Computed values

Crystal & Symmetry & Case & Theory & Remark & Result & experimental value \\
\hline
Mo$_{4}$S$_{3}$Se$_{5}$ & P3m1 & P3m1 atomic arrangement with 10% mixed pairs & GFN1-xTB (tight binding) & doubtful: it relaxed to a cell whose proportions differ from the given one's by over 8% & calculated band gap 0.74 eV & - \\
AuK$_{2}$As & Cmcm & under biaxial strain of -1% in the (001) plane & PBEsol & - & longest distance from Au to its first shell of neighbours 2.490 Å; strain normal to the (001) plane 0.918 % & - \\
Ga$_{4}$P$_{3}$As & Amm2 & +2.25% strain along the [100] axis, no transverse cell relaxation & LDA & - & energy relative to the unstrained cell 4.827 meV/atom; uniaxial stress, positive in tension 3.506 GPa & - \\
GaScN$_{2}$ & P3m1 & - & PBE & - & calculated band gap 2.05 eV & - \\
BaNbAsO6 & P312 & - & PBE & - & volume 15.1 Å³/atom & - \\
C$_{3}$Si$_{3}$N$_{8}$ & R3 & - & PBEsol & doubtful: it includes the strain energy of another functional's geometry & formation energy -0.36 eV/atom & - \\
HfVO4 & Pmn21 & - & CHGNet 0.3.0 (machine-learned potential) & - & bulk modulus 141 GPa & - \\
Bi$_{2}$Na$_{2}$S$_{3}$Se & Imm2 & - & PBE & - & volume 24.8 Å³/atom & - \\
TaSnS4 & - & sheet, +1.2% biaxial strain in its plane & MACE-MPA-0 (machine-learned potential) & - & energy relative to the unstrained cell 2.725 meV/atom; mean in-plane stress, positive in tension 0.908 N/m & - \\
SnZrS$_{4}$ & - & sheet, both in-plane lattice constants changed by -0.5% & PBE & - & electron affinity 6.29 eV & - \\
Li3Ag & Fm-3m & - & PBEsol & - & density 3.310 g/cm³; mean distance to the nearest neighbour 2.757 Å; lattice constant a 6.368 Å; mean distance from the Ag site to its 8 nearest neighbours 2.757 Å & a = 6.515 Å (X-ray powder diffraction) \\
Ge$_{2}$SSe & P2$_{1}$/m & -1.6% uniaxial deformation along [100] & rev-vdW-DF2 & - & longest distance from S to its first shell of neighbours 2.498 Å; mean transverse strain 0.444 % & - \\
W3NbS5Se3 & P3m1 & - & r²SCAN & - & density of states within about 0.4 eV of the Fermi level 0.232 states/eV per atom & - \\
NbZrCN & P4/mmm & under biaxial strain of +0.5% in the (001) plane & PBE & - & density of states within about 0.2 eV of the Fermi level 0.377 states/eV per atom; mean Fermi velocity 7.604 10⁵ m/s; energy relative to the unstrained cell 1.053 meV/atom; mean in-plane stress, positive in tension 3.091 GPa & - \\
CdHgZnTe3 & P3m1 & -0.8% uniaxial strain along [11-20] & PBE & - & energy relative to the unstrained cell 0.278 meV/atom; uniaxial stress, positive in tension -0.304 GPa & - \\
Cu$_{3}$AgCo & I4mm & - & PBEsol & - & net magnetic moment 0.32 μB/atom & - \\
PbGe2C & R3m & +0.8% biaxial strain in the (11-20) plane & LDA & - & volume 19.6 Å³/atom & - \\
TiW3 & C2/m & +1% uniaxial strain along [010] & EAM (force field) & - & energy relative to the unstrained cell 1.674 meV/atom; uniaxial stress, positive in tension 3.297 GPa & - \\
ReW$_{3}$S$_{4}$Se$_{4}$ & P3m1 & 4 GPa & PBE+D3(BJ) & - & volume 17.4 Å³/atom & - \\
Al$_{3}$Ga$_{4}$InN$_{8}$ & Cm & - & PBE & - & mean electron effective mass 0.20 m_e & - \\
ZrAl$_{2}$SrO$_{6}$ & P4/mmm & - & PBE & - & mean electron effective mass 0.62 m_e & - \\
InBr & Cmcm & - & LDA & - & lowest optical phonon at the zone centre (negative if imaginary) 24.60 cm⁻¹ & - \\
Y3CoSi3 & C2/m & - & PBE & - & formation energy -0.81 eV/atom & - \\
H$_{2}$HfTeO$_{6}$ & R$\bar{3}$ & - & HSE06@PBE & - & calculated smallest direct gap 4.863 eV & - \\